Compound  Symmetry  System  Functional  Remark  Result  lab value
MgSn5O6  -  sheet  TPSS  doubtful  E_vac − E_VBM 5.04 eV  -
IrNa4O4  I4/m  uniaxial strain ∥ [110]: -1.2%  LDA  doubtful: the gap is so narrow that the bands may be crossed or inverted  calculated band gap 0.03 eV  -
ordered Sr0.5Ca0.5TiO3  Fm-3m  -  PW91  -  average volume per atom 11.9 Å³/atom  -
SnWSe4  P-6m2  biaxial ε∥ = -2.4%, (0001) plane  PBE  -  average DOS within approximately ±0.2 eV of the Fermi level 0.430 states/eV per atom  -
ordered Sn0.5Ge0.5HfO3  -  2D sheet, +1.5% in-plane biaxial strain  PBEsol  doubtful  conduction band minimum below the vacuum level 2.78 eV  -
Al3PAs2  Cmc2_1  -  rSCAN  doubtful  me* 0.31 m₀  -
NiCoRu2Si8  P2/m  -  PBE  -  shortest bond length from Si to its first coordination sphere 2.289 Å; largest Si–ligand distance in the first coordination shell 2.804 Å  -
V3AuO8  P2_1/m  -  PBE+U  -  largest local magnetic moment (spin contribution) 0.000 Bohr magnetons  -
CdCuS2  R3m  -  MACE-MPA-0 (machine-learned potential)  -  GH 17.24 GPa; Hill Young's modulus EH 47.15 GPa; C11 84.22 GPa; C12 46.59 GPa; C13 42.75 GPa; C33 103.8 GPa  -
InBN2  P3m1  -  MACE-MPA-0 (machine-learned potential)  doubtful: the cell is unstable against strain in DFT  C11 74.64 GPa; C12 313.8 GPa; C13 94.05 GPa; C33 472.8 GPa; C44 71.86 GPa  -
BiAlO3  Pmm2  -  PBE  -  a-axis lattice constant 3.037 Å; b lattice parameter 3.999 Å; unit-cell parameter c 5.312 Å; density ρ 7.308 g/cm^3; average nearest-neighbor distance 2.022 Å; shortest bond length from O to its first coordination sphere 1.895 Å  BiAlO3 (perovskite, R3c): density 8.201 g/cm³ (from unit-cell volume)
GeBi2Te4  -  2D sheet  HSE06  -  calculated smallest valence-to-conduction band gap at the same k-point 1.523 eV  -
MoTiGeSi3  C2  biaxial ε∥ = -2.25%, (001) plane  PBEsol  -  a-axis lattice constant 4.603 Å; b lattice parameter 8.103 Å; unit-cell parameter c 4.907 Å; density ρ 6.170 g/cm^3; average nearest-neighbor distance 2.532 Å; shortest bond length from Ge to its first coordination sphere 2.525 Å  -
ordered SnSe0.5Te0.5  P4/mmm  P = 1.5 GPa  PBEsol  -  average volume per atom 27.9 Å³/atom  -
V3MnLi2O8  R3m  at 2 GPa, starting from the R3m structure  PBE  -  average volume per atom 10.1 Å³/atom  -
YScN2  P4/mmm  -  SevenNet-l3i5 (machine-learned potential)  -  incompressibility 176 GPa  -
NbBiSr2O6  Pmm2  -  PW91  -  calculated band gap 1.50 eV  -
α-BiB3O6  C2  -  PBEsol  -  lowest Γ-point phonon frequency excluding acoustic modes (imaginary reported as negative) 125.6 1/cm; average ε∞ 3.495; zero-frequency electronic refractive index (directional average) 1.870  electronic permittivity 3.3 (monoclinic, single crystal, along c, 300 K, polarized IR reflectivity), refractive index 1.9518 (at 589 nm, greatest principal value)
As2S3 (arsenic(III) sulfide)  -  2D sheet  PBE  -  conduction band minimum below the vacuum level 4.59 eV  -
ordered Sc0.6In0.2Al0.2N  Imm2  biaxial ε∥ = -0.75%, (001) plane  PBE  -  largest In–ligand distance in the first coordination shell 2.316 Å; strain along the (001) plane normal 0.391 %  -
ReVS4  -  2D sheet, uniaxial Δa/a0 = +4.5%, with a the shortest lattice vector  MACE-MPA-0 (machine-learned potential)  -  E(ε) − E(0) 23.55 meV atom⁻¹; uniaxial stress as force per unit width (positive for tension) 2.730 N/m  -
cubic cesium tin bromide  Pm-3m  -  PBEsol  -  me* 0.09 m₀  -
ReSSe  P-6m2  -  PBE+D3(BJ)  -  C33 72.28 GPa; C44 25.63 GPa  -
AlIn2P3  P3m1  at the lattice parameters of In2AlAs3  r2SCAN  without LO-TO splitting  maximum zone-center phonon frequency (no LO-TO splitting) 385 1/cm  -